Benchmark for kotulskite (PdTe)

Electron-phonon coupling: calculated: linear response in r2SCAN 0.8; DFT-r2SCAN 0.745; DFT-PBEsol 0.641; Eliashberg theory (on r2SCAN's linear response, with PBEsol's spin-orbit correction) 0.81; PBEsol with spin–orbit coupling 0.71; linear response in PBEsol 0.72 | expt.: 0.7 (polycrystal, by McMillan's formula, McMillan formula from Tc and a Debye temperature of 200 K)
Superconducting temperature: calculated: r2SCAN, by Allen and Dynes formula 4.4 K; DFT-r2SCAN 4 K; PBEsol with spin–orbit coupling 2.9 K; anisotropic Eliashberg theory in PBEsol 3.2 K; r2SCAN, by McMillan's formula 4.2 K; isotropic Eliashberg theory in PBEsol 3 K; isotropic Eliashberg theory in r2SCAN 4 K; PBEsol with spin–orbit coupling, by Allen and Dynes formula 3.2 K; PBEsol with spin–orbit coupling, by McMillan's formula 3.1 K; anisotropic Eliashberg theory in r2SCAN 4.2 K; Eliashberg theory (on r2SCAN's linear response, with PBEsol's spin-orbit correction), by isotropic Eliashberg theory 4.1 K | expt.: 3.85 K (B8_1); 4.25 K (roughly, by specific heat, on a single crystal)
Band gap: calculated: SCAN 0.00 eV; HSEsol 0.00 eV; HSE03 0.00 eV; TASK 0.00 eV; r2SCAN+rVV10 0.00 eV; DFT-r2SCAN 0.00 eV; DFT-PBEsol 0.00 eV; DFT-HSE06 0.00 eV; SOGGA 0.00 eV; RPBE+SOC 0.00 eV; MS2 0.00 eV; LAK 0.00 eV; r2SCAN+D3(BJ)-ATM 0.00 eV; DFT-PBE 0.00 eV | expt.: 0 eV (a metal, no gap)
Density: calculated: rev-vdW-DF2 8.95 g/cm³; revTPSS 9.21 g/cm³; r2SCAN+rVV10 9.07 g/cm³; DFT-r2SCAN 8.94 g/cm³; DFT-PBEsol 9.243 g/cm³; DFT-PBE 8.8 g/cm³; DFT (LDA) 9.46 g/cm³ | expt.: 9.18 g/cm³ (kotulskite, nickeline type)